DFT results

## Li2CO3 (lithium carbonate) (P6_3/m, No. 176)
PET-OMat-S (machine-learned potential) results
atomic volume: 9.3 Å³/atom
measured: Li2CO3 (C2/c): volume 9.74 Å³/atom (diffraction)